Calculated properties

Crystal & Symmetry & Case & Functional & Remark & Result & measured \\
\hline
CrRu2Si & Fm-3m & - & r²SCAN & not the ground state & net magnetic moment 0.50 μB per atom & - \\
Fe (iron) & I4/mmm & - & GGA-PBE & - & density of states within about 0.4 eV of the Fermi level 1.237 states/eV per atom; largest spin moment on one atom 1.714 μB & Fe (γ (fcc)): ordered moment = 0.7 μB (for Fe, precipitates in fcc copper, 1.5-4.6 K, neutron diffraction) \\
SrBaZr$_2$O$_6$ & Fm$\bar{3}$m & - & MACE-MPA-0 (machine-learned potential) & - & volume 15.1 Å³ per atom & - \\
α-sodium cobalt oxide & - & at a pressure of 15 GPa & SCAN & doubtful & mean electron effective mass 1.23 electron masses & - \\
TaWMo$_2$P$_4$ & Pmm2 & +1.6% (001) biaxial strain & GGA-PBE & - & density of states within about 0.2 eV of the Fermi level 0.394 states/eV per atom; energy relative to the unstrained cell 10.12 meV/atom; mean in-plane stress, positive in tension 6.759 GPa & - \\
Sr2ZrRuO6 & I4/m & +1.2% biaxial strain in the (001) plane & GGA-PBEsol & - & density of states within about 0.2 eV of the Fermi level 0.271 states/eV per atom; spin polarisation near the Fermi level -93.28 %; largest spin moment on one atom 1.392 μB; energy relative to the unstrained cell 3.506 meV/atom; mean in-plane stress, positive in tension 3.873 GPa & - \\
TiVGe$_2$Si$_2$ & C2 & - & rSCAN & doubtful: it includes the strain energy of another functional's geometry & formation energy -0.34 eV per atom & - \\
Pb3ZrTi2O9 & P4/mmm & - & r²SCAN & doubtful & hole mass (harmonic mean over directions) 0.458 m_e & - \\
Nb$_3$Al$_5$ & Pmmm & +1.5% (001) biaxial strain & rSCAN & - & density of states within about 0.2 eV of the Fermi level 0.487 states/eV per atom & - \\
HfTaN & Pmn2$_1$ & Pmn21 atomic arrangement with 50% mixed pairs & LAK & - & density of states within about 0.4 eV of the Fermi level 0.238 states/eV per atom & - \\
CuPt-ordered GaAlAs2 & R3m & +3% uniaxial strain along [1-100] & GW (G0W0 from PBE) & - & calculated smallest direct gap 1.165 eV & - \\
Sr2TiMnO6 & P4/mmm & - & PET-OMat-S (machine-learned potential) & not the ground state & bulk modulus 146 GPa & - \\
InLiO & P4/mmm & -1.5% (001) biaxial strain & LDA & - & density of states within about 0.2 eV of the Fermi level 0.138 states/eV per atom; energy relative to the unstrained cell 3.234 meV/atom; mean in-plane stress, positive in tension -2.938 GPa & - \\
ScPb$_2$NbO$_6$ & Pmm2 & - & GGA-PBEsol & - & calculated smallest direct gap 2.334 eV & ScPb2NbO6 (alloy, Pm-3m): band gap = 3.2 eV (optical absorption edge) \\
ScBN$_2$ & P4/mmm & - & GGA-PBE & - & volume 9.4 Å³ per atom & - \\
TaTi$_3$C$_4$ & Pm$\bar{3}$m & - & SevenNet-0 (machine-learned potential) & - & formation energy -0.90 eV per atom & - \\